Calculated properties

When YScSe2 [R3m] is calculated with r2SCANh, the theoretical band gap is 0.00 eV.
We ran an optimally tuned hybrid with spin-orbit coupling on YSbSe3 [P21/m] and found that its theoretical band gap is 1.54 eV.
When HfNbO4 [C2/m] is calculated with G0W0 with spin-orbit coupling, the theoretical band gap is 1.76 eV.
When Y3AlO6 [R-3] is calculated with HSE, the theoretical band gap is 6.40 eV.
We ran r2SCAN+rVV10 on TaRhP [Pnma] and found that its theoretical band gap is 0.00 eV. Experimentally, TaRhP (Pnma) has a band gap of 0 eV (C37 (Co2Si type), a metal, no gap).
When La2OSe2 [P21/c] is calculated with HSE, the theoretical band gap is 2.98 eV.
We ran r²SCAN on ZrTaN3 [Ibca] and found that its theoretical band gap is 1.44 eV.
We ran GW (G₀W₀@r2SCAN) on nitronium tetranitratoaurate (Au(NO2)(NO3)4) [P21/c] (start: r²SCAN) and found that its theoretical band gap is 5.26 eV.
We ran r²SCAN on HoNbGe [P4/nmm] (remark: 4f levels left out) and found that its theoretical band gap is 0.00 eV.
We ran HSE on defect chalcopyrite cadmium thiogallate and found that its theoretical band gap is 3.31 eV. When it is measured, the band gap is 3.44 eV.
When Ag8Cd4Si4TeS15 [Cm] is calculated with r2SCANh, the theoretical band gap is 1.63 eV.
When LuGa11Si36C36N12 [Cm] is calculated with HSE, the theoretical band gap is 3.54 eV.